Computed values

ThSi2-type USi2
functional: revTPSS
lattice parameter a: 3.862 Å
lattice parameter c: 14.059 Å
expt.: a = 3.98 Å (X-ray diffraction)